First-principles data

When YAgZrS₄ in Imma is calculated with HSE, the computed minimum direct band gap is 1.472 eV. When Ir₂NiAu₂ in R3̄m is calculated with PBEsol+DMFT, the computed band gap Eg is 0.00 eV. We ran r²SCAN on Sc₂Co₃Ga in R3̄m (pressurized to 5 GPa) and found that its DOS within ~0.2 eV of EF is 1.088 states/eV per atom. We ran r²SCAN+D3(BJ) on TaWNb₂S₈ in P3m1 and found that its formation energy per atom is -1.19 eV per atom. When ScTiP₂ in R3̄m (pressurized to 20 GPa) is calculated with GGA-PBEsol, the volume per atom is 14.4 Å³/atom. When RbK2P in Fm-3m is calculated with r²SCAN (remark: doubtful), the hole conductivity effective mass (directional harmonic mean) is 1.164 mₑ. When BaSrPdPtH₈ in Cm is calculated with MACE-MPA-0 (machine-learned potential), the bulk modulus B0 is 34 GPa. When GaAl2BN4 in I-4 (at 8 GPa) is calculated with r²SCAN+D3(BJ), the computed band gap Eg is 3.70 eV. When La₂PdCu₃ in Pmm2 is calculated with HSE, the computed band gap Eg is 0.00 eV. We ran MS2 on Rb₂YScSe₄ in P2/m (remark: doubtful) and found that its electron effective mass is 0.65 mₑ. We ran r²SCAN on CsAlSe3 in Cc and found that its wavenumber of the lowest-lying optical phonon at the Brillouin zone centre (negative if imaginary) is 28.18 cm⁻¹. We ran GGA-PBEsol on CdZn₅S₄Se₂ in P3m1 and found that its volume per atom is 21.1 Å³/atom. We ran GGA-PBEsol on Sr₂CuIrIn₄ in Amm2 (remark: without LO-TO splitting) and found that its ω_max(Γ) is 159 cm⁻¹. When Rb₂In₂PbSn in P4mm is calculated with GGA-PBEsol, the formation energy per atom is -0.22 eV per atom. We ran PET-OMAD-S (machine-learned potential) on BaAs3 in C2/m (-0.8% biaxial strain in the (001) plane) and found that its E(ε) − E(0) is 0.813 meV atom⁻¹ and its ⟨σ∥⟩ (tension positive) is -0.605 GPa. We ran GGA-PBEsol on LiBiO₂ in C2/c (remark: without LO-TO splitting) and found that its ω_max(Γ) is 554 cm⁻¹. When ZrPt₂S₂Te₄ in P3m1 (pressurized to 1 GPa) is calculated with M06-SX, the DOS within ~0.2 eV of EF is 0.160 states/eV per atom. We ran r²SCAN on HfZr₃Ga₄ in Cm and found that its DOS within ~0.2 eV of EF is 0.529 states/eV per atom. We ran DFT-LDA on CV2 in P-3m1 and found that its volume per atom is 10.3 Å³/atom. In the lab, CV2 (Pbcn) shows a volume of 10.99 Å³/atom (diffraction). We ran r²SCAN on Ga₂SbBi in I4̄2d (remark: without LO-TO splitting) and found that its ω_max(Γ) is 214 cm⁻¹. We ran HSE on Ta₄Rh in I4/m and found that its formation energy per atom is -0.31 eV per atom. We ran r²SCAN+D3(BJ) on HfSn₄S₆Se₄ in P3m1 (under biaxial strain of +1.5% in the (0001) plane) (remark: without LO-TO splitting) and found that its ω_max(Γ) is 341 cm⁻¹. We ran vdW-DF2 on ZnAl₂GeN₄ in I4̄2m and found that its wavenumber of the lowest-lying optical phonon at the Brillouin zone centre (negative if imaginary) is 185.2 cm⁻¹. When ScCu3 in Fm-3m is calculated with HISS, the computed band gap Eg is 0.00 eV.